Calculated properties

Task: estimate the HSE06+D3(BJ)-ATM result for CuGaSSe (Cc) (ε_biax = +0.75% in the (001) plane).
Answer: calculated band gap Eg 1.50 eV
As measured, unstrained CuGaSSe (I-42d) has a band gap of 2.08 eV (experimental value quoted from Samanta).

Q: What does GGA-PBEsol give for CGeSi2 (I-42d)?
A: The mean atomic volume is 14.8 Å3/atom.

Q: What does r2SCAN+rVV10 give for ruthenium(VIII) oxide (RuO4) (C2/c) (pressurized to 2 GPa)?
A: The electron effective mass m* is 2.55 m₀.

Task: estimate the r2SCAN+rVV10 result for Al2Ti (Cmmm) (under uniaxial strain of +2.4% in the [100] direction).
Answer: mean density of states in a window of roughly ±0.2 eV centred on EF 0.428 states/eV per atom